At the PET-OMat-S (machine-learned potential) level, hexagonal TiNbCN (P6̄m2, no. 187) shows an elastic constant C44 of 128.1 GPa and a Poisson's ratio (Hill average) of 0.354. Measurements on TiNbCN (alloy, Fm-3m) find a Poisson's ratio of 0.22 (sound velocity).